Crystal & Space group & Case & Functional & Remark & Electron affinity [eV] & measured \\
\hline
ditantalum pentoxide & Pmmn & (100) surface plane, 5.8 Å film & DFT (PBEsol) & - & 3.82 & Ta2O5 (phase not stated): electron affinity = 3.3 eV \\
wurtzite cadmium(II) selenide & - & (10-10) surface plane, 11.2 Å film & r2SCAN meta-GGA & - & 4.33 & CdSe (P63mc): electron affinity = 4.87 eV (photoemission ionisation energy minus band gap) \\
Cd1 Se2 Zn1 & Pmc2$_1$ & (010) surface plane, 7.2 Å film & PBEsol+U & - & 4.08 & - \\
Janus SnSSe & - & two-dimensional structure, 1 layer & DFT-LDA & doubtful & 5.30 & - \\
Ge3 Si1 & P6$_3$mc & (10-10) surface plane, 7.0 Å film, hydrogen-capped & r2SCAN meta-GGA & - & 3.48 & - \\
Al1 Ga1 O3 & Pmn2$_1$ & (100) surface plane, 10.7 Å film & DFT (PBE) & doubtful: the cells may differ in a second way, such as a distortion that only some of them made, so their differences needn't come from the stated change & 4.33 & - \\
HgZnSeTe & P3m1 & (11-20) surface, 8.5 Å film & DFT-LDA & - & 3.95 & - \\
GaNbO4 & I-4m2 & (100) surface, 3.8 Å film & r2SCAN meta-GGA & - & 3.80 & - \\
Mg1 P2 Sn1 & I-42d & (110) surface plane, 4.2 Å film & DFT (PBE) & - & 4.13 & - \\
boron nitride & P-6m2 & two-dimensional structure, 3 layers & r2SCAN+rVV10 & - & 1.02 & BN (cubic, F-43m): electron affinity = -0.3 eV \\
Br2 Nb1 P2 Sc1 & Pm & two-dimensional structure, 1 layer & DFT-LDA & doubtful & 4.92 & - \\
wurtzite indium monoarsenide & - & (11-20) surface plane, 4.3 Å film & r2SCAN meta-GGA & - & 3.47 & InAs (phase not stated): electron affinity = 4.9 eV (vacuum-cleaved surface) \\
Mo1 S1 Te3 W1 & - & two-dimensional structure & HSE06 hybrid DFT & doubtful & 3.45 & - \\
PbSnS2 & P21/m & sheet, 2 layers & rev-vdW-DF2 & - & 3.03 & - \\
As3 Ga5 Sb2 & Cm & (010) surface plane, 6.3 Å film & PBE+D3(BJ) & - & 4.47 & - \\
Al2 As4 Ga3 P1 & R3m & (11-20) surface plane, 6.0 Å film & PBE+D3(BJ) & - & 4.76 & - \\
Al1 As3 Ga1 In1 & Imm2 & (010) surface plane, 4.2 Å film & RPBE & - & 3.73 & - \\
germanium carbide & P6$_3$/mmc & two-dimensional structure, 1 layer & DFT-LDA & - & 3.06 & - \\
In2 N3 Sc1 & Cmc2$_1$ & (100) surface plane, 5.3 Å film & DFT (PBE) & - & 4.33 & - \\
wurtzite gallium monoarsenide & P6$_3$mc & (11-20) surface plane, 10.2 Å film & PBE0@PBE & - & 3.27 & GaAs (cubic, F-43m): electron affinity = 4.07 eV \\
Ge3 O8 Pb1 Zn4 & - & two-dimensional structure & AM05 & doubtful & 2.36 & - \\
RbYS2 & R-3m & (11-20) surface, 4.1 Å film & DFT (PBEsol) & - & 2.21 & - \\
θ-aluminum(III) oxide & - & (100) surface plane, 17.4 Å film & MS2 & - & 2.37 & Al2O3 (phase not stated): electron affinity = 1.92 eV \\
Cl1 Cs1 F1 Rb1 & P4mm & (110) surface plane, 12.6 Å film & r2SCAN meta-GGA & - & 0.76 & - \\